DFT results

| formula | symmetry | system | method | remark | result | observed |
|---|---|---|---|---|---|---|
| Ba2BiTaO6 | R-3 | +1% biaxial strain in the (0001) plane | HSE06@PBE | - | theoretical smallest direct gap 3.659 eV | Ba2BiTaO6 (R-3): band gap 3.2 eV (film, 40 nm, optical absorption) |
| ordered TiS1.75Te0.25 | Pm, no. 6 | +2% (001) biaxial strain, out-of-plane dimension fixed | PBE+D3(BJ) | doubtful | density of states within about 0.4 eV of the Fermi level 0.468 states/eV per atom | - |
| Al8Te4Se3S | P3m1 | - | r2SCAN+D3(BJ) | - | mean electron mass 0.58 m_e | - |
| Ag2TaNbO6 | R3, no. 146 | - | GGA-PBEsol | - | density 8.124 g/cm³; mean distance to the nearest neighbour 2.023 Å; lattice constant a 5.475 Å; lattice constant c 13.83 Å; mean distance from the Ag site to its 6 nearest neighbours 2.563 Å | - |
| Fe2CoNi | P2/m | - | GGA-PBEsol | - | net moment 1.94 μB/atom | - |
| Ca3InFeO6 | R-3c, no. 167 | - | PBE+U | - | energy of formation -2.62 eV/atom | - |
| KLaCr2O6 | P4/mmm | at 8 GPa | HSE | - | net moment 0.40 μB/atom | - |
| hexagonal BN | - | - | LDA | - | volume 8.7 Å³/atom | volume 9.04 Å³/atom (diffraction) |